DFT results

- γ-silver(I) tungstate: BLYP calculated E_gap 1.70 eV [measured: band gap 3.21 eV (powder, diffuse reflectance)]
- α-germanium monotelluride (space group No. 160): revPBE formation energy from the elements -0.08 eV atom⁻¹ [measured: formation enthalpy -49.6 kJ/mol (at 298 K)]
- HoRh intermetallic (space group No. 221): PBE formation energy from the elements -0.88 eV atom⁻¹ [measured: formation enthalpy -174 kJ/mol, or -0.904 eV/atom (298 K, high temperature calorimetry)]
- Co₂FeGa intermetallic (space group No. 225): r2SCAN magnetic moment per atom 1.29 Bohr magnetons per atom [measured: saturation moment per atom 1.29 μB (at 4.2 or 5 K)]
- CeB6 (space group Pm-3m): vdW-DF-cx a 4.108 Å [measured: a = 4.141 Å (CaB6 type, single crystal, slightly off-stoichiometric, mean Ce0.99B6 or CeB5.84, X-ray diffraction)]
- cubic Laves phase LaRu₂: MS2 average volume per atom 18.5 Å3/atom [measured: volume 19.05 Å³/atom (diffraction)]
- Ba₃Gd₂P₄S₁₆ (space group No. 60), r²SCAN-relaxed geometry: HSE06 calculated E_gap 3.40 eV
- ilmenite nickel(II) titanate: optB86b-vdW spin moment per Ni atom 1.47 Bohr magnetons [measured: ordered moment 2.2 μB (trigonal, for Ni, 4.2 K)]
- phenakite-type dilithium molybdate: HSE06+D3 (remark: of the electrons alone, at long wavelengths) refractive index 1.65, Δn 0.00584
- antigorite (Mg₄₈Si₃₄O₈₅(OH)₆₂): BLYP average volume per atom 10.7 Å3/atom
- orthorhombic iodine (space group No. 64): rev-vdW-DF2 a 7.336 Å, b 4.524 Å, unit-cell edge length c 9.689 Å [measured: a = 4.79 Å (oC8, on the paper's own axes)]
- matlockite-type strontium chlorofluoride: revPBE+D3 average volume per atom 20.0 Å3/atom [measured: volume 19.74 Å³/atom (diffraction)]
- rock-salt TmAs (space group Fm-3m): vdW-DF-cx a 5.671 Å [measured: a = 5.711 Å (NaCl type)]
- C15 yttrium dialuminide: vdW-DF3-opt2 G_iso 62.9 GPa, polycrystalline Young's modulus E 151 GPa, isotropic transverse contraction ratio 0.197, c11 178 GPa, c12 35.3 GPa, c13 35.3 GPa [measured: C11 171 GPa]
- BaGa₂Ge₂O₈ (space group No. 14): PBE0 formation energy from the elements -2.13 eV atom⁻¹
- dicobalt boride (space group No. 140): optB86b-vdW spin moment per Co atom 1.01 Bohr magnetons [measured: ordered moment 0.81 μB (single crystal, for Co, magnetometry)]
- strontium indium arsenide SrIn₂As₂ (space group No. 194): HSEsol a 4.203 Å, unit-cell edge length c 18.013 Å [measured: a = 4.222, c = 18.11 Å (hexagonal EuIn2P2 type, single crystal, 200 K, single-crystal X-ray diffraction)]
- BaYb2CuO5 (space group Pnma): r2SCAN spin moment per Yb atom 0.92 Bohr magnetons, spin moment per Cu atom 0.60 Bohr magnetons
- altaite (lead(II) telluride), geometry from r2SCAN plus rVV10 nonlocal correlation: G0W0@HSE06 calculated minimum direct band gap 1.29 eV [measured: smallest direct gap 0.32 eV (rocksalt, 300 K)]
- Na₂MnGe₂Se₆ (space group No. 140): HSE06 formation energy from the elements -0.76 eV atom⁻¹
- Cd3As2 (space group I41/acd): rev-vdW-DF2 a 12.744 Å, unit-cell edge length c 25.743 Å [measured: a = 12.67, c = 25.48 Å (α, body-centered tetragonal, single crystal, X-ray Weissenberg photographs)]
- rutile ferrous fluoride: PBE+D3 (remark: D3 may have made this false) average volume per atom 12.2 Å3/atom [measured: volume 12.16 Å³/atom (diffraction)]
- MnNi intermetallic (space group No. 123): vdW-DF-cx formation energy from the elements -0.16 eV atom⁻¹
- lanthanum hexaboride (space group No. 221): rev-vdW-DF2 bulk modulus K 177 GPa [measured: bulk modulus 170 GPa (single crystal, 200 K, ultrasonic)]